{"formula": "Hg6ZnSeTe6", "sg": "R3m", "case": "+2% biaxial strain in (0001), no Poisson relaxation", "xc": "GGA-PBE", "total energy per atom referenced to zero strain [meV per atom]": 6.742, "⟨σ∥⟩ (tension positive) [GPa]": 1.514}
{"formula": "SmAuSi", "sg": "P4/nmm", "xc": "MACE-MPA-0 (machine-learned potential)", "elastic modulus C44 [GPa]": 43.80}
{"formula": "Li6PBi", "sg": "P-6m2", "case": "-1.5% biaxial strain in the (0001) plane", "xc": "GGA-PBEsol", "remark": "without LO-TO splitting", "highest phonon wavenumber at q = 0 (without LO–TO splitting) [1/cm]": 503}
{"formula": "AuCuSn2", "sg": "P-3m1", "xc": "GGA-PBEsol", "density of states N(E) averaged over approximately EF ± 0.4 eV [states/eV per atom]": 0.327}
{"formula": "NiSi (nickel monosilicide)", "sg": "Pmmn", "xc": "r²SCAN", "polycrystalline shear wave velocity [km/s]": 3.503, "Debye temperature from elastic constants [K]": 519.7, "experiment": "NiSi (Pnma): Debye temperature 497 K (single crystal, calorimetric, T^3 term of the low-temperature specific heat)"}
{"formula": "rock-salt columbium carbide", "xc": "SCAN", "remark": "without LO-TO splitting", "highest phonon wavenumber at q = 0 (without LO–TO splitting) [1/cm]": 491, "experiment": "zone-centre TO phonon 17 THz, or 567 cm⁻¹ (zone-centre optical mode, TO and LO not distinguished)"}
{"formula": "TaWAs2", "sg": "Pmm2", "case": "uniaxially strained by -0.5% along [001]", "xc": "GGA-PBEsol", "density of states N(E) averaged over approximately EF ± 0.2 eV [states/eV per atom]": 0.406, "mean Fermi velocity ⟨vF⟩ [10⁵ m/s]": 4.477, "total energy per atom referenced to zero strain [meV per atom]": 0.248, "uniaxial stress (tension positive) [GPa]": -1.040}
{"formula": "Ag2CuSn", "sg": "P3m1", "case": "under 2 GPa", "xc": "r²SCAN", "volume [Å³/atom]": 17.8}
{"formula": "MgCdNiO3", "sg": "Cmcm", "xc": "WC", "density of states N(E) averaged over approximately EF ± 0.4 eV [states/eV per atom]": 0.284, "spin polarization around the Fermi energy [%]": -48.32, "largest local magnetic moment (spin contribution) [Bohr magnetons]": 1.258}
{"formula": "VNbO4", "sg": "I-4m2", "case": "ferromagnetic order", "xc": "GGA-PBEsol", "magnetic moment [μ_B/atom]": 0.30}
{"formula": "CuPH4", "sg": "Cmmm", "xc": "LDA", "heat of formation [eV per atom]": 0.27}
{"formula": "Ga3P2As", "sg": "P3m1", "case": "+0.8% biaxial strain parallel to (0001)", "xc": "HSE06@PBE", "computed Eg [eV]": 1.92}
{"formula": "TaWRu3Co3", "sg": "P4mm", "case": "-0.75% biaxial strain in the (001) plane", "xc": "optB88-vdW", "density of states N(E) averaged over approximately EF ± 0.2 eV [states/eV per atom]": 0.851, "total energy per atom referenced to zero strain [meV per atom]": 1.557, "⟨σ∥⟩ (tension positive) [GPa]": -3.050}
{"formula": "Ta3FeS6", "sg": "P6322", "case": "uniaxially strained by -1.5% along [0001], zero transverse strain", "xc": "GGA-PBEsol", "density of states N(E) averaged over approximately EF ± 0.4 eV [states/eV per atom]": 0.360, "spin polarization around the Fermi energy [%]": 2.05, "largest local magnetic moment (spin contribution) [Bohr magnetons]": 0.291, "total energy per atom referenced to zero strain [meV per atom]": 2.496, "uniaxial stress (tension positive) [GPa]": -3.233}
{"formula": "TaNbNi6", "sg": "P4/mmm", "xc": "PET-OMat-S (machine-learned potential)", "elastic modulus C44 [GPa]": 62.16}
{"formula": "Fe6PdNi", "sg": "P4/mmm", "case": "-1.5% biaxial strain parallel to (001)", "xc": "r²SCAN", "magnetic moment [μ_B/atom]": 2.26}